{"compound": "CdPb4S3Se2", "space_group": "No. 107", "method": "r²SCAN-L", "volume [Å³/atom]": 26.8}
{"compound": "CuTaTi", "space_group": "No. 129", "system": "P = 9 GPa", "method": "HSE06", "volume [Å³/atom]": 14.8}
{"compound": "Hf3N4Sc", "space_group": "No. 65", "method": "PBEsol", "volume [Å³/atom]": 11.3}
{"compound": "La6As3P", "space_group": "Cm", "system": "+1% uniaxial strain along [100]", "method": "SevenNet-0 (machine-learned potential)", "volume [Å³/atom]": 32.7}
{"compound": "AgBaO2", "space_group": "No. 123", "method": "PBEsol", "volume [Å³/atom]": 16.3}
{"compound": "Ag2Cl6SnSr", "space_group": "No. 146", "method": "PBEsol", "volume [Å³/atom]": 26.6}
{"compound": "CrF5Rb2", "space_group": "No. 123", "system": "(001) biaxial strain, ε = +3%", "method": "HSE06", "volume [Å³/atom]": 20.5, "lab value": "unstrained CrF5Rb2 (Pnma): volume = 16.11 Å³/atom (diffraction)"}
{"compound": "Sc3Se2S2", "space_group": "C2/m", "system": "+3% biaxial strain in the (001) plane", "method": "r²SCAN", "volume [Å³/atom]": 22.3}
{"compound": "CGaTi3", "space_group": "No. 63", "system": "-0.8% uniaxial strain parallel to [001]", "method": "MACE-MPA-0 (machine-learned potential)", "volume [Å³/atom]": 14.0}
{"compound": "PdTa3", "space_group": "No. 65", "method": "LAK", "volume [Å³/atom]": 18.0}
{"compound": "Ag3Co2Ti3", "space_group": "No. 189", "method": "r²SCAN", "volume [Å³/atom]": 15.0}
{"compound": "LiGaS2 (lithium thiogallate)", "space_group": "No. 122", "method": "rev-vdW-DF2", "volume [Å³/atom]": 20.2, "lab value": "LiGaS2 (Pna21): volume = 19.90 Å³/atom (diffraction)"}
{"compound": "CaSnZnSb2", "space_group": "Cmc21", "method": "HSE03", "volume [Å³/atom]": 28.1}
{"compound": "Ag2CuAsSe4", "space_group": "I-4", "method": "GAM", "volume [Å³/atom]": 26.9}
{"compound": "KMg4Sb3", "space_group": "No. 123", "system": "P = 2 GPa", "method": "HSE06", "volume [Å³/atom]": 28.5}
{"compound": "GeLi2Se4Zn", "space_group": "No. 121", "method": "r²SCAN", "volume [Å³/atom]": 23.0, "lab value": "GeLi2Se4Zn (Pc): volume = 23.15 Å³/atom (296 K, diffraction)"}
{"compound": "SiGeO4", "space_group": "Pnc2", "method": "r²SCAN", "volume [Å³/atom]": 8.4}
{"compound": "AsBiCdSn", "space_group": "No. 24", "method": "PET-MAD-S 1.6 (machine-learned potential)", "volume [Å³/atom]": 32.8}
{"compound": "LaGe5", "space_group": "Immm", "system": "+2.25% biaxial strain in the (100) plane", "method": "r²SCAN", "volume [Å³/atom]": 21.8}
{"compound": "trigonal BaSi2", "space_group": "P-3m1", "method": "r²SCAN+SOC", "volume [Å³/atom]": 25.6, "lab value": "volume = 25.20 Å³/atom (diffraction)"}
{"compound": "SrPbF6 (strontium hexafluoroplumbate)", "space_group": "No. 225", "method": "r²SCAN", "volume [Å³/atom]": 22.5, "lab value": "SrPbF6 (P42/mmc): volume = 15.20 Å³/atom (diffraction)"}
{"compound": "CaIrGe3", "space_group": "I4mm", "method": "r²SCAN+SOC", "volume [Å³/atom]": 19.5}
{"compound": "Cl2HK3", "space_group": "No. 164", "system": "+1.5% uniaxial strain parallel to [11-20]", "method": "PBEsol", "volume [Å³/atom]": 28.1}
{"compound": "Se2Te", "space_group": "No. 92", "method": "r²SCAN", "volume [Å³/atom]": 31.9}
{"compound": "MgLaNi2Si2", "space_group": "P-3m1", "method": "PBEsol", "volume [Å³/atom]": 16.6}
{"compound": "Na2O4Rb2Th", "space_group": "No. 12", "method": "PBEsol", "volume [Å³/atom]": 19.3}
{"compound": "roquesite (copper indium sulfide)", "method": "r²SCAN", "volume [Å³/atom]": 21.2, "lab value": "volume = 21.22 Å³/atom (diffraction)"}
{"compound": "Mg2Hf2AsP3", "space_group": "Pm", "system": "at 1.5 GPa", "method": "r²SCAN+D3(BJ)", "volume [Å³/atom]": 18.6}
{"compound": "TaW2Ti", "space_group": "C2/m", "method": "r²SCAN", "volume [Å³/atom]": 16.4}
{"compound": "InO6ScZn3", "space_group": "No. 160", "system": "P = 8 GPa", "method": "r²SCAN", "volume [Å³/atom]": 11.8}
{"compound": "SbTe5", "space_group": "P2/m", "system": "+2% biaxial strain in the (001) plane", "method": "r²SCAN", "volume [Å³/atom]": 33.8}
{"compound": "FePd7", "space_group": "No. 225", "method": "LDA", "volume [Å³/atom]": 13.9}